DFT results

S-site P (P_S) (next to 3 W) in ordered W0.5Mo0.5S2 (space group No. 187) (1 in 16) was studied in DFT (PBE), where its theoretical widest DOS gap near the Fermi level E_F equals 0.435 eV and its theoretical HOMO-LUMO gap equals 0.000 eV. As measured, undoped W0.5Mo0.5S2 (alloy, P63/mmc) has a band gap of 1.4 eV (photoluminescence at ambient conditions).
Within DFT (PBE), Ag-site Mg (Mg_Ag) (site 2 of 3) in Ag3Cu5O4 (space group No. 10) (1 in 6) is found to have a theoretical widest DOS gap near the Fermi level E_F of 0.366 eV and a theoretical HOMO-LUMO gap of 0.000 eV.
Si-site B (B_Si) in β-trisilicon tetranitride (1 in 12) was studied in DFT (PBE), where its theoretical widest DOS gap near the Fermi level E_F equals 4.151 eV and its theoretical HOMO-LUMO gap equals 0.000 eV. Experimentally, undoped Si3N4 (amorphous) has a band gap of 5.0 eV (stoichiometric).
zinc-blende gallium monoarsenide was studied in HSE06@PBE, where its theoretical widest DOS gap near the Fermi level E_F equals 1.108 eV and its theoretical HOMO-LUMO gap equals 1.108 eV. Experiment gives it a band gap of 1.4 eV (cubic, 298 K).
Within optB88-vdW, xenotime YPO4 (space group I41/amd) is found to have a theoretical widest DOS gap near the Fermi level E_F of 5.971 eV and a theoretical HOMO-LUMO gap of 5.971 eV. As measured, it has an optical gap of 8.55 eV (powder, 7 K, exciton peak in VUV luminescence excitation spectrum).
B-site Al (Al_B) (site 4 of 6) in B3N2P (space group No. 8) (1 in 18) was studied in HSE06@PBE, where its theoretical widest DOS gap near the Fermi level E_F equals 1.563 eV and its theoretical HOMO-LUMO gap equals 1.563 eV.
potassium germanium fluoride (space group No. 147) was studied in DFT (r2SCAN), where its theoretical widest DOS gap near the Fermi level E_F equals 7.141 eV and its theoretical HOMO-LUMO gap equals 7.141 eV.
GaIn6P7 (space group No. 160) was studied in r2SCANh, where its theoretical widest DOS gap near the Fermi level E_F equals 1.395 eV and its theoretical HOMO-LUMO gap equals 1.395 eV.
Within DFT (PBEsol), a neutral Te-on-Ga antisite (next to 1 Ga and 3 Te) in a sheet of Ga2TeSe (36-atom cell) is found to have a theoretical widest DOS gap near the Fermi level E_F of 0.317 eV and a theoretical HOMO-LUMO gap of 0.000 eV.
Within DFT-LDA, Se-site P (P_Se) in a sheet of SiSSe (1 in 12) is found to have a theoretical widest DOS gap near the Fermi level E_F of 0.347 eV and a theoretical HOMO-LUMO gap of 0.000 eV.
Zr substituting for Al (6-fold site) in InAlO3 (space group P1) (1 in 6) was studied in mBJ, where its theoretical widest DOS gap near the Fermi level E_F equals 2.748 eV and its theoretical HOMO-LUMO gap equals 0.000 eV.
Zr3Ge3N8 (space group No. 166) was studied in WC, where its theoretical widest DOS gap near the Fermi level E_F equals 1.119 eV and its theoretical HOMO-LUMO gap equals 1.119 eV.
A neutral Cl vacancy (V_Cl) (site 4 of 6) in Li5CuCl6 (space group No. 156) (36-atom cell) was studied in vdW-DF, where its theoretical widest DOS gap near the Fermi level E_F equals 1.314 eV and its theoretical HOMO-LUMO gap equals 0.743 eV.
Within PBE+D3(BJ), Br-site Se (Se_Br) in B2 caesium bromide (1 in 16) is found to have a theoretical widest DOS gap near the Fermi level E_F of 3.846 eV and a theoretical HOMO-LUMO gap of 0.000 eV. When undoped CsBr (CsCl type, Pm-3m) is measured, the band gap is 7.3 eV (mostly low-temperature values).
Hf2ZrS6 (space group No. 164) was studied in PBE0, where its theoretical widest DOS gap near the Fermi level E_F equals 2.417 eV and its theoretical HOMO-LUMO gap equals 2.417 eV.
ordered MgS0.25Se0.25Te0.5 (space group No. 6) was studied in DFT (PBE), where its theoretical widest DOS gap near the Fermi level E_F equals 1.542 eV and its theoretical HOMO-LUMO gap equals 1.542 eV.
Sn-site Ga (Ga_Sn) in ordered Sn0.5Si0.5O2 (space group No. 20) (1 in 4) was studied in hybrid DFT (HSE06), where its theoretical widest DOS gap near the Fermi level E_F equals 4.261 eV, its theoretical HOMO-LUMO gap equals 0.334 eV, its net spin magnetization integrated over the cell equals 1 μ_B and its max. atomic spin moment m_s equals 0.186 μ_B.
O-site H (H_O) in rubidium fluorosulfite (space group No. 11) (12.5% H) was studied in hybrid DFT (HSE06) (remark: doubtful), where its theoretical widest DOS gap near the Fermi level E_F equals 2.702 eV.
A neutral N vacancy (V_N) (site 4 of 4) in GeSi2N4 (space group No. 11) (28-atom cell) was studied in DFT-LDA, where its theoretical widest DOS gap near the Fermi level E_F equals 1.276 eV and its theoretical HOMO-LUMO gap equals 0.000 eV.
Within PBE+D3(BJ), Ga5BAs6 (space group No. 25) is found to have a theoretical widest DOS gap near the Fermi level E_F of 0.482 eV and a theoretical HOMO-LUMO gap of 0.482 eV.
Within DFT (PBE), Te-site P (P_Te) in wurtzite magnesium telluride (space group No. 186) (under -0.75% of biaxial strain in the (0001) plane, 5.56% P) is found to have a theoretical widest DOS gap near the Fermi level E_F of 2.329 eV and a theoretical HOMO-LUMO gap of 0.000 eV. When undoped MgTe (β, wurtzite, P63mc) is measured, the band gap is 3.49 eV (direct).
Ge3Si3N8 (space group P-6) was studied in HSE06@PBE, where its theoretical widest DOS gap near the Fermi level E_F equals 4.513 eV and its theoretical HOMO-LUMO gap equals 4.513 eV.
Within PBE+D3(BJ), S-site P (P_S) in ordered In0.5Ga0.5S0.25Se0.75 (space group No. 156) (1 in 4) (remark: doubtful) is found to have a theoretical widest DOS gap near the Fermi level E_F of 0.328 eV.
Within r2SCAN+D3(BJ), Se-site I (I_Se) in Hf2ZrS5Se (space group No. 156) (1 in 4) is found to have a theoretical widest DOS gap near the Fermi level E_F of 1.012 eV and a theoretical HOMO-LUMO gap of 0.000 eV.
Within HSE06@PBE, a neutral Te vacancy (next to 2 Cd and 2 Hg) in Cd2HgTe3 (space group I-4m2) (30-atom cell) is found to have a theoretical widest DOS gap near the Fermi level E_F of 1.261 eV and a theoretical HOMO-LUMO gap of 1.261 eV.
P-site C (C_P) (site 1 of 2) in boron monophosphide (space group No. 156) (1 in 18) was studied in hybrid DFT (HSE06), where its theoretical widest DOS gap near the Fermi level E_F equals 0.895 eV and its theoretical HOMO-LUMO gap equals 0.000 eV. Experiment gives undoped BP (adamantine, F-43m) a band gap of 2.0 eV (300 K).
Mn-site In (In_Mn) in CdMnS2 (space group No. 160) (25% In) was studied in B3LYP (remark: doubtful: the moment doesn't fit the electron count, so bands are partly filled on this k-mesh), where its theoretical widest DOS gap near the Fermi level E_F equals 0.639 eV, its theoretical HOMO-LUMO gap equals 0.000 eV, its net spin magnetization integrated over the cell equals 14.25 μ_B and its max. atomic spin moment m_s equals 4.355 μ_B. Experimentally, undoped Mn0.5Cd0.5S (alloy) has an optical gap of 2.24 eV (powder, direct-gap plot, (αhν)^2, diffuse reflectance Tauc plot).
Pb-site Sb (Sb_Pb) (site 2 of 2) in Pb2SnTiO6 (space group No. 160) (1 in 6) was studied in PBE0, where its theoretical widest DOS gap near the Fermi level E_F equals 2.329 eV, its theoretical HOMO-LUMO gap equals 1.544 eV, its net spin magnetization integrated over the cell equals 0.994 μ_B and its max. atomic spin moment m_s equals 0.800 μ_B.
A neutral Cs vacancy (V_Cs) in Cs2SbCl6 (space group No. 141) (36-atom cell) was studied in DFT (PBE), where its theoretical widest DOS gap near the Fermi level E_F equals 2.980 eV and its theoretical HOMO-LUMO gap equals 0.000 eV.
Rb2Ca2AsSb (space group P4mm) (under +1.5% of biaxial strain in the (001) plane) was studied in r2SCAN+D3(BJ), where its theoretical widest DOS gap near the Fermi level E_F equals 1.969 eV and its theoretical HOMO-LUMO gap equals 1.969 eV.
Within DFT-LDA, potassium chloropalladite (space group No. 123) is found to have a theoretical widest DOS gap near the Fermi level E_F of 2.061 eV and a theoretical HOMO-LUMO gap of 1.252 eV. When K2PdCl4 (P4/mmm) is measured, the optical gap is 1.83 eV (single crystal, 8 K, optical absorption).
A neutral Se vacancy (V_Se) (site 2 of 7) in ordered GaSe0.875S0.125 (space group No. 156) (48-atom cell) was studied in PBE+D3(BJ), where its theoretical widest DOS gap near the Fermi level E_F equals 0.448 eV and its theoretical HOMO-LUMO gap equals 0.448 eV.